Computed values

Calculations on Fe2VGa in Fm-3m with r²SCAN yield a shear modulus of elasticity of 97 GPa and a tensile modulus of 242 GPa.

With r²SCAN, we obtain for Tm3Zr in P21/m an atomic volume of 28.4 Å³ per atom.

Experiment gives MgTi2O5 (Cmcm) a volume of 11.37 Å³/atom (diffraction). With r2SCAN+U, we obtain for karrooite (MgTi2O5) in Cmcm an atomic volume of 11.4 Å³ per atom.

With the RPA on formation and cohesion (on r2SCAN's orbitals), we obtain for Sb2Se5 in Fdd2 a RPA cohesive energy of 2.61 eV atom⁻¹ and a RPA energy of formation ΔEf of -0.14 eV atom⁻¹.

Calculations on CaMgF4 in P2/c with HSE yield a computed direct band gap of 9.38 eV.

Calculations on Dy3S4 in I-43d with r²SCAN yield a density of 7.18 g/cc, a ΔE vs. competing phases of 103 meV/atom and a total density of states (TDOS) at EF of 0.60 per eV per atom.

When LiPN2 (I-42d) is measured, the volume is 9.31 Å³/atom (diffraction). Calculations on chalcopyrite-type LiPN2 with r2SCANh yield an atomic volume of 9.2 Å³ per atom.

With r²SCAN, we obtain for BaSF in C2/m a net spin moment of 0.00 μB per atom.